PET-MAD-S 1.6 (machine-learned potential) run on ZrTaSi (I4/mmm, No. 139) (remark: without LO-TO splitting) finished: highest Γ-point phonon frequency = 329 1/cm
PET-OMat-S (machine-learned potential) run on Zr2InN MAX phase, +0.75% uniaxial strain parallel to [0001] finished: atomic volume = 17.8 Å^3/atom
DFT (PBEsol) run on RuCu2Al3 (P-3m1, No. 164) finished: (ρλ)_ab = 12.21 10⁻¹⁶ Ω m², product of resistivity and electron mean free path along the c direction = 15.11 10⁻¹⁶ Ω m², polycrystalline Poisson's ratio ν (Hill average) = 0.318, longitudinal wave speed cL in a polycrystal = 6.124 km s⁻¹, transverse sound velocity vt of the polycrystalline aggregate = 3.162 km s⁻¹, elastic Debye temperature θD = 448.5 K
DFT (PBEsol) run on Na5NCl2 (R-3m, No. 166) finished: formation energy per atom = -0.79 eV atom⁻¹
PET-OMat-S (machine-learned potential) run on B1 GaP (remark: without LO-TO splitting) finished: highest Γ-point phonon frequency = 111 1/cm; vs experiment: GaP (zinc blende, F-43m): highest zone-centre phonon = 367.3 cm⁻¹ (300 K, Raman scattering)
r2SCAN meta-GGA run on AgPtNiZn (I-4m2, No. 119) finished: formation energy per atom = -0.11 eV atom⁻¹
SevenNet-0 (machine-learned potential) run on NiGaAl (F-43m, No. 216) finished: softest optical mode frequency at q = 0 (negative if unstable) = 179.9 1/cm
HSE06 hybrid DFT run on Hg2MgSe2Te (Immm, No. 71) finished: atomic volume = 24.3 Å^3/atom
DFT (PBEsol) run on Ni8Al3C (P422, No. 89) finished: softest optical mode frequency at q = 0 (negative if unstable) = 35.54 1/cm
DFT (PBEsol) run on ScZn3GaS6 (R3m) finished: softest optical mode frequency at q = 0 (negative if unstable) = 38.63 1/cm
DFT-LDA run on CsZnI3 (Cmc2_1, No. 36) (remark: doubtful: it includes the strain energy of another functional's geometry) finished: formation energy per atom = -1.26 eV atom⁻¹
DFT (PBEsol) run on Zn6SeTe5 (Pmm2) finished: softest optical mode frequency at q = 0 (negative if unstable) = 37.80 1/cm